compound, symmetry, case, expt., method, remark, computed Eg [eV]
LaLuO3, P3m1, "(11-20) surface, 7.5 Å film", "LaLuO3 (Pnma): optical gap = 5.6 eV (at an unstated temperature, on a single crystal)", PBE0@PBE, -, 5.08
YScNb2O8, P2, -, -, DFT-HSE06, -, 4.89
MgGa2O4, R3m, -, -, DFT-r2SCAN, -, 3.22
monoclinic Si2GeO6, C2, -, -, r2SCAN0, -, 7.89
InGaSe2, -, atomically thin sheet, -, HSE06@PBE, -, 2.51
In2ICl, -, atomically thin sheet, -, vdW-DF-cx, -, 2.03
Si3N4, -, "(0001) film, about 7 Å thick", -, HSE06@PBE, -, 3.34
InAlP2, Pmn21, "(100) surface, 6.0 Å film", "Al0.5In0.5P (alloy, F-43m): smallest direct gap = 2.69 eV (film, 5 K)", HSE06@PBE, -, 1.86
triclinic YScTa2O8, P1, -, -, DFT (LDA), -, 3.34
trigonal WSSe, P-3m1, "atomically thin sheet, 1 layer thick", "WSSe (P3m1): optical gap = 1.9 eV (film, 1 layer, 0 K, photoluminescence)", HSE06@PBE, -, 2.28
Ba4Ge2Se4Te3S, Pm, -, -, HSE06@PBE, -, 1.81
orthorhombic HfSiO4 (010), Cmmm, 9.8-Å-thick slab, bulk HfSiO4 (amorphous): band gap = 6.0 eV, HSE06@PBE, -, 3.05
rhombohedral Al2AsSb (11-20), R3m, 4.2-Å-thick slab, -, HSE06@PBE, -, 2.34
Sn3Se3S2O, -, atomically thin sheet, -, HSE03, -, 1.79
rhombohedral GeSb2S2Te2, R3m, "atomically thin sheet, 1 layer thick", -, rev-vdW-DF2, -, 0.16
WMoTe4, Pm, "sheet, 1 layer", -, DFT-PBE, -, 0.00
orthorhombic Al3InSb2As2, Cmm2, -, -, DFT-r2SCAN, -, 0.88
Si3Ge5, P-43m, -, -, B3LYP, -, 1.33
rocksalt CaTe (110), -, 20.0-Å-thick slab, bulk CaTe (Fm-3m): optical gap = 4.1 eV, DFT-HSE06, -, 2.11
trigonal AlBN2 (11-20), P3m1, 5.7-Å-thick slab, -, DFT (LDA), -, 2.31
orthorhombic PtCuAl4 (110), Cmme, 6.7-Å-thick slab, -, DFT-PBE, -, 0.00
HfZrSe2Te2, -, atomically thin sheet, -, DFT-HSE06, "doubtful: the step to a band edge, which was taken from another method's bands, may not hold here", 0.00
monoclinic NaBO2, P21/c, -, -, DFT-HSE06, -, 5.96
MoSe2, -, atomically thin sheet, -, PBE0@PBE, -, 2.60
Pt4Se3STe4, -, atomically thin sheet, -, DFT-PBE, -, 0.98
tetragonal Al4SbAs2P, P-42m, -, -, PBEsol0, -, 1.87
tetragonal Tl2Te5, I4/m, -, -, LDA (VWN), -, 0.00
monoclinic GeSiN2O, Cm, -, -, DFT-PBEsol, -, 3.44
rhombohedral CoFe (11-20), R-3m, 8.9-Å-thick slab, "bulk CoFe (phase not stated): band gap = 0 eV (metallic, no gap)", DFT-r2SCAN, -, 0.00
rhombohedral B2O3, R-3c, "atomically thin sheet, 3-layer-thick film", bulk B2O3 (amorphous): optical gap = 7.2 eV (UV absorption edge), DFT-r2SCAN, -, 5.64
wurtzite AlAs, P63mc, -, AlAs (F-43m): band gap = 2.16 eV (approximate), DFT-HSE06, -, 2.45
marcasite-type RuAs2, Pnnm, -, "band gap = 0.69 eV (powder, temperature-dependent resistivity)", DFT-HSE06, -, 1.03